Formula; Space group; Case; expt.; Method; Remark; Result
RhLa; Cmcm; -; -; rev-vdW-DF2; -; mean atomic volume 23.3 Å3/atom
B2 NiTi; Pm3̄m; -; bulk modulus 140 GPa (B2); GGA-PBE; -; bulk modulus B 160 GPa
chalcopyrite SnZnAs₂; I4̄2d; geometry optimized at the r²SCAN+rVV10 level; band gap 0.7 eV; G0W0 and the Wannier-Mott model, for the lowest exciton, which may be dark or indirect; with the binding by the Wannier–Mott model; calculated optical band gap energy 0.68 eV
ReO3-type ScF₃; -; -; formation enthalpy -1612 kJ/mol; revPBE+D3; -; E_f -3.85 eV per atom
SnF₄; I4/mmm; -; -; HSE06+D3; -; calculated minimum direct energy gap 5.99 eV
Cr₂MgO₄; Fd3̄m; -; ordered moment 2.63 μB (for Cr, 4.2 K); revPBE+D3; -; spin contribution to the Cr magnetic moment 2.35 μ_B
Na5Al3F14; P4/mnc; -; volume 11.63 Å³/atom (diffraction); r²SCAN; -; mean atomic volume 11.3 Å3/atom
SrNa₂GeS₄; R3c; using the r²SCAN-relaxed structure; optical gap 3.8 eV (at an unstated temperature, from the absorption edge); DD-RSH-CAM with spin-orbit coupling; -; calculated band-gap energy 4.84 eV
tetragonal Al₃Zr; -; -; a = 4.013, c = 17.32 Å (D0_23 type); r2SCAN+D3; -; "lattice parameter a 3.979 Å; unit-cell parameter c 17.126 Å"
chalcopyrite ZnGeAs₂; -; using the r²SCAN-relaxed structure; band gap 1.15 eV (chalcopyrite, 300 K); evGW0; -; calculated band-gap energy 1.11 eV
monoclinic CrCl₃; -; -; CrCl3 (rhombohedral low-temperature phase, R-3): saturation moment per atom 0.75 μB (in a saturating field, 2 K, magnetization); GGA-PBEsol; -; net magnetization 0.75 μB/atom
HgCs₂Se₂; Pbam; -; -; LAK; -; E_f -0.99 eV per atom